{"compound": "AgAl₄", "space_group": "P6̄m2, hexagonal", "system": "-2% isotropic strain within the (112̄0) plane", "method": "DFT-PBEsol", "out-of-plane strain ε_⊥ for the (112̄0) orientation [%]": 2.035}
{"compound": "AgPd₂Sn", "space_group": "F4̄3m, cubic", "method": "DFT-PBE", "density of states within about 0.2 eV of the Fermi energy [states/eV per atom]": 0.413, "average Fermi velocity [10⁵ m/s]": 8.873}
{"compound": "Al2Ga2PAs3", "space_group": "Pm", "method": "PET-OMat-S (machine-learned potential)", "volume [Å³ per atom]": 22.9}
{"compound": "ordered Ge₀.₂₅Si₀.₇₅C", "space_group": "P3m1, trigonal", "system": "-0.75% isotropic strain within the (0001) plane", "method": "DFT-PBEsol", "volume [Å³ per atom]": 10.6}
{"compound": "ScAlN2", "space_group": "R-3m", "method": "PET-OMat-S (machine-learned potential)", "remark": "without LO-TO splitting", "maximum zone-center phonon frequency (no LO-TO splitting) [cm^-1]": 721}
{"compound": "TiSi₃C₄", "space_group": "P3m1, trigonal", "system": "-4.5% strain along [112̄0], no Poisson relaxation", "method": "DFT (LDA)", "CBM effective mass [m0]": 0.46}
{"compound": "K2TaBiO6", "space_group": "Fm-3m", "method": "MACE-MPA-0 (machine-learned potential)", "lowest Γ-point phonon frequency excluding acoustic modes (imaginary reported as negative) [cm^-1]": 88.89}
{"compound": "kagome LuMn₆Sn₆", "space_group": "P6/mmm, hexagonal", "method": "DFT (LDA)", "magnetic moment per atom [μB per atom]": 0.91}
{"compound": "GeSe2", "space_group": "Fdd2", "system": "+0.75% biaxial strain in the (001) plane", "method": "DFT-PBE", "remark": "doubtful", "hole effective mass (harmonic mean over directions) [m0]": 2.882}
{"compound": "CsMoH₃", "space_group": "Pm3̄m, cubic", "method": "DFT-PBEsol", "remark": "doubtful", "volume [Å³ per atom]": 13.8}
{"compound": "Sb₄S₄BrI₃", "space_group": "Pm, monoclinic", "system": "uniaxial strain ∥ [001]: -0.5%", "method": "PBE+D3(BJ)", "CBM effective mass [m0]": 0.35}
{"compound": "InOBr", "space_group": "Pmmn", "system": "+1.5% uniaxial strain along [010]", "method": "PBE+D3(BJ)", "calculated E_g [eV]": 1.99}
{"compound": "ordered W₀.₅Mo₀.₅Te₂", "system": "two-dimensional (2D) nanosheet", "method": "DFT-r2SCAN", "lowest Γ-point phonon frequency excluding acoustic modes (imaginary reported as negative) [cm^-1]": 74.21}
{"compound": "bcc sodium", "method": "PBE+D4", "C44 [GPa]": 6.37, "polycrystalline Poisson's ratio ν (Hill average)": 0.338, "expt.": "C44 4.3 GPa, Poisson's ratio 0.34 (bcc, 298 K, annealed)"}
{"compound": "vanadium dioxide", "space_group": "P4₂/mnm, tetragonal", "system": "at the lattice parameters of SnO₂", "method": "DFT-r2SCAN", "density of states within about 0.2 eV of the Fermi energy [states/eV per atom]": 0.610, "spin polarisation of the electronic states near the Fermi level [%]": 100, "maximum local spin moment [μB]": 1.314}
{"compound": "CoFe", "space_group": "Cmmm, orthorhombic", "system": "uniaxial strain ∥ [001]: -1%", "method": "SCAN", "magnetic moment per atom [μB per atom]": 2.32, "expt.": "unstrained CoFe (Pm-3m): saturation moment per atom 2.4 μB (nearly complete atomic order)"}